Within PET-OMat-S (machine-learned potential), tetragonal Ru2Ni9As (space group P4/mmm) is found to have a V/N of 11.6 Å³/atom.
rhombohedral ordered Hg0.4Cd0.6Te (space group R3m) ((11-20)-plane biaxial strain: +2%, cell clamped out of plane) was studied in PET-OMAD-S (machine-learned potential), where its total energy per atom referenced to zero strain equals 7.436 meV per atom and its average of the two in-plane principal stresses (tension taken as positive) equals 1.669 GPa.
Within SevenNet-0 (machine-learned potential), orthorhombic LaLu2O4 (space group Cmcm) is found to have a lowest ω_opt(Γ) (< 0 if imaginary) of -45.42 cm⁻¹.
Within PBEsol, cubic CoPt3 (space group Pm-3m) is found to have a DOS near E_F (about ±0.2 eV) of 1.334 states/eV per atom, an average v_F of 3.169 10⁵ m/s, a spin polarization near the Fermi level of -44.37 %, a Hill shear modulus of 105.2 GPa, a Young's modulus E in the Hill approximation of 278.9 GPa and a c11 of 367.4 GPa. As measured, CoPt3 (Pm-3m) has a C11 of 297 GPa (L12 ordered (Cu3Au type), single crystal, 300 K, inelastic neutron scattering).
triclinic TaVZr2Se8 (space group P-1) was studied in SCAN+rVV10, where its DOS near E_F (about ±0.4 eV) equals 0.332 states/eV per atom, its spin polarization near the Fermi level equals 69.95 % and its largest local magnetic moment (spin contribution) equals 1.890 Bohr magnetons.
Within PBEsol, AuCu2GaS4 (space group I-42m) (+1% biaxial strain in the (001) plane) is found to have a DOS near E_F (about ±0.2 eV) of 0.631 states/eV per atom, a total energy per atom referenced to zero strain of 0.739 meV per atom and an average of the two in-plane principal stresses (tension taken as positive) of 0.636 GPa.
orthorhombic gallium oxide (space group Pnma) (+1.5% axial strain in the [100] direction) was studied in PET-OMat-S+D3(BJ) (machine-learned potential), where its V/N equals 11.9 Å³/atom. Experimentally, unstrained Ga2O3 (C2/m) has a volume of 10.44 Å³/atom (273 K, diffraction).
rhombohedral ordered Cd0.25Mg0.75O (space group R-3m) was studied in AK13, where its average ε_∞ equals 3.327, its directionally averaged long-wavelength refractive index equals 1.824 and its birefringence Δn (n_e − n_o) equals 0.009.
monoclinic SrP2 (space group P21/m) was studied in PBEsol, where its V/N equals 22.1 Å³/atom.
Within SevenNet-0 (machine-learned potential), tetragonal Pt12CuNi2 (space group I4/m) is found to have a Hill shear modulus of 44.23 GPa, a Young's modulus E in the Hill approximation of 124.2 GPa, a c11 of 265.8 GPa, a c12 of 179.5 GPa, a c13 of 200.7 GPa and a c33 of 240.1 GPa.
monoclinic Cu2GaMnSe4 (space group C2) was studied in HSE06, where its largest local magnetic moment (spin contribution) equals 4.281 Bohr magnetons.
Nb2PtNi (space group P21/m) was studied in PET-OMat-S (machine-learned potential), where its lowest ω_opt(Γ) (< 0 if imaginary) equals 94.71 cm⁻¹.